With DFT (PBEsol), we obtain for NaAgCl2 in P-3m1, No. 164 (remark: doubtful: it includes the strain energy of another functional's geometry) a ΔE relative to the P3m1 configuration of -2.915 meV/atom. Calculations on AuGaCl4 in C2/m, No. 12 with rev-vdW-DF2 yield a computed smallest direct gap of 1.074 eV. Calculations on Na2SnTeO6 in R-3, No. 148 with DFT (r2SCAN) yield a m_h* (harmonic average over directions) of 3.313 m0. With MACE-MPA-0 (machine-learned potential), we obtain for Ni3In2Bi2 in C2/m, No. 12 ((010) in-plane biaxial strain of -1.2%) a cell volume per atom of 20 Å³ per atom. With MS2, we obtain for Pb3Ge5 in P3m1, No. 156 a formation enthalpy of 0.3 eV/atom. Calculations on an ultrathin sheet of BeSiCTe with RPBE+D3+SOC yield a formation enthalpy of 0.7 eV/atom. With DFT-LDA, we obtain for KScO2 in R-3m, No. 166 (uniaxial strain ∥ [1-100]: -1.5%) (remark: without LO-TO splitting) a highest Γ-point phonon frequency of 546 1/cm. Calculations on CsKMnH6 in F-43m, No. 216 with hybrid DFT (HSE06) (remark: doubtful: the step to a band edge, which was taken from another method's bands, may not hold here) yield a computed energy gap of 4.4 eV. With PW91, we obtain for PbSi2C3 in P3m1, No. 156 a formation enthalpy of 0.6 eV/atom. With PET-OMat-S (machine-learned potential), we obtain for manganese telluride in P63/mmc, No. 194 (remark: doubtful: it relaxed to a cell whose proportions differ from the given one's by over 8%) a bulk modulus of 50 GPa. Measurements on MnTe (F-43m) find a bulk modulus of 37 GPa (film, from Brillouin-scattering elastic constants). Calculations on cuprite cuprous oxide ((111) in-plane biaxial strain of +1.2%) with SevenNet-0+D3(BJ) (machine-learned potential) (remark: without LO-TO splitting) yield a highest Γ-point phonon frequency of 628 1/cm. As measured, unstrained Cu2O (cuprite, Pn-3m) has a highest zone-centre phonon of 605 cm⁻¹ (single crystal, infrared reflectance with Kramers-Kronig transformation). Calculations on TiNbO4 in P-4m2, No. 115 (P = 1.5 GPa) with DFT (PBEsol) yield a cell volume per atom of 10 Å³ per atom. Calculations on EuZn2As2 in P-3m1 with DFT (PBE) yield a calculated density of 6.516 g/cm^3, an average distance from each atom to its closest neighbor of 2.661 Å, a lattice constant a of 4.252 Å, a c of 7.039 Å and an average Eu-site bond length (6 nearest neighbors) of 3.076 Å. Measurements on EuZn2As2 (P-3m1) find a = 4.213, c = 7.184 Å (trigonal, 300 K, powder XRD). With HSE06@PBE, we obtain for LiC in Immm (+3% biaxial strain in the (010) plane, other dimensions held) a computed smallest direct gap of 4.710 eV. With DFT (PBEsol), we obtain for Te8S in C2 a lattice constant a of 7.361 Å, a length of lattice vector b of 4.310 Å, a c of 17.41 Å, a calculated density of 6.330 g/cm^3, an average distance from each atom to its closest neighbor of 2.772 Å and a β (conventional cell) of 90.23 °. With PBE0@PBE, we obtain for silica in Fddd, No. 70 a computed energy gap of 8.3 eV. In the lab, SiO2 (phase not stated) shows a band gap of 9.0 eV (300 K). Calculations on YCu4Al8 in I4/mmm (+3% biaxial strain in the (001) plane) with DFT (r2SCAN) yield an average DOS within approximately ±0.4 eV of the Fermi level of 0.267 states/eV per atom. With DFT (PBE), we obtain for Ti3Ta5C4 in P3m1, No. 156 ((0001) in-plane biaxial strain of -3%) an average DOS within approximately ±0.4 eV of the Fermi level of 0.616 states/eV per atom, a strain-induced change in total energy of 38.66 meV/atom and a mean in-plane stress σ_∥ (positive = tensile) of -15.64 GPa. Calculations on lead sulfide in Cmcm, No. 63 with GLLB-SC yield a computed energy gap of 2.1 eV. As measured, PbS (Fm-3m) has a band gap of 0.41 eV (bulk). With DFT (r2SCAN), we obtain for GaSc2N3 in P-3m1, No. 164 a cell volume per atom of 11 Å³ per atom. Calculations on a sheet of Mo2SSe3 with DFT (PBE) (remark: doubtful) yield an electron affinity (EA) of 3.8 eV. With DFT (r2SCAN), we obtain for Ti2IrPdSi4 in Pm, No. 6 ((001) in-plane biaxial strain of -3%) a longest Si bond length in the first coordination shell of 3.166 Å and a strain component in the direction normal to (001) of 5.439 %. Calculations on ordered ZrSi0.5Ge0.5O4 in Cm, No. 8 with BLYP yield an effective mass of electrons of 1.18 m0. With rev-vdW-DF2, we obtain for CrB-type tungsten monoboride (uniaxial strain ∥ [001]: +1.5%) an average DOS within approximately ±0.2 eV of the Fermi level of 0.393 states/eV per atom and an average Fermi velocity of 6.696 10⁵ m/s.